First-principles data

| Formula | Space group | Case | lab value | Theory | Volume per atom [Å³/atom] |
|---|---|---|---|---|---|
| Ba2LaTaO6 | #148 | -1.2% (10-10) biaxial strain | - | hybrid DFT (HSE06) | 15.9 |
| BaRh2Ga3 | #191 | - | - | r2SCAN+SOC | 19.4 |
| Cd2ZnSeTe2 | #119 | - | - | rev-vdW-DF2 | 31.7 |
| YSc2AlN4 | #166 | +0.8% (10-10) biaxial strain | - | DFT (r2SCAN) | 11.5 |
| Sn5S2Se2Te | R3m | -2.4% biaxial strain in the (10-10) plane | - | hybrid DFT (HSE06) | 27.6 |
| ZnFeP2O7 | #1 | - | - | HISS | 11.2 |
| Ga7N3Sb4 | #146 | - | - | DFT (r2SCAN) | 19.6 |
| Bi2InTeSe3Cl | Cm | - | - | PBEsol+D3 | 26.5 |
| ordered InAs0.25Sb0.75 | #156 | - | - | PET-OMat-S (machine-learned potential) | 34.8 |
| HfCu3S4 | P-43m | - | - | r2SCAN-L | 21.3 |
| ordered Ta0.5Nb0.5C | #160 | - | - | HSE12 | 11.2 |
| HfZr2S2Se4 | #156 | - | - | MACE-MPA-0+D3(BJ) (machine-learned potential) | 23.5 |
| ordered Sc0.5Ga0.25Al0.25N | #123 | under 2.5 GPa | - | hybrid DFT (HSE06) | 10.1 |
| In3Al4P7 | R3m | - | - | hybrid DFT (HSE06) | 22.6 |
| ordered Mg0.5Zn0.5O | #156 | +2% (0001) biaxial strain | - | PET-OMat-S (machine-learned potential) | 12.5 |
| Li4OBr2 | #139 | - | - | DFT (r2SCAN) | 15.0 |
| I2Br | #5 | uniaxial strain ∥ [010]: +2% | - | r2SCAN+D3(BJ) | 40.8 |
| Rb2AuCuSe2 | C2/m | - | - | SevenNet-0 (machine-learned potential) | 34.9 |
| ordered Cs0.5K0.5AuF4 | #44 | - | - | hybrid DFT (HSE06) | 19.0 |
| Ta2Mo | #164 | - | - | DFT (PBEsol) | 16.7 |
| rock salt indium monoarsenide | #225 | -1% (001) biaxial strain | unstrained InAs (F-43m): volume = 27.79 Å³/atom (diffraction) | GFN1-xTB (tight binding) | 19.1 |
| InAl2P3 | I-4m2 | - | - | DFT (r2SCAN) | 22.1 |
| Mg2CdTe3 | #36 | - | - | hybrid DFT (HSE06) | 34.2 |
| Ti2GaC | R3m | - | - | DFT (PBEsol) | 13.4 |
| ordered Sn0.5Ge0.4Si0.1 | #44 | under 4 GPa | - | hybrid DFT (HSE06) | 26.6 |
| ordered HgSi0.25Ge0.75Te | #156 | -2.25% (0001) biaxial strain | - | DFT (r2SCAN) | 28.0 |
| KAu2SbSe4 | I-42m | - | - | rev-vdW-DF2 | 27.0 |
| CaLaNi2Si4 | Amm2 | +1% biaxial strain in the (100) plane | - | DFT (r2SCAN) | 17.6 |
| YRu2Zn2C | P4/mmm | - | - | r2SCAN+SOC | 15.0 |
| MgLuNO | #51 | - | - | SevenNet-l3i5 (machine-learned potential) | 13.7 |
| ordered MgSn0.5Ge0.5AsP | #5 | - | - | PET-MAD-S 1.6 (machine-learned potential) | 24.9 |
| Mo6RhAg | Pm-3 | - | - | DFT (PBEsol) | 15.2 |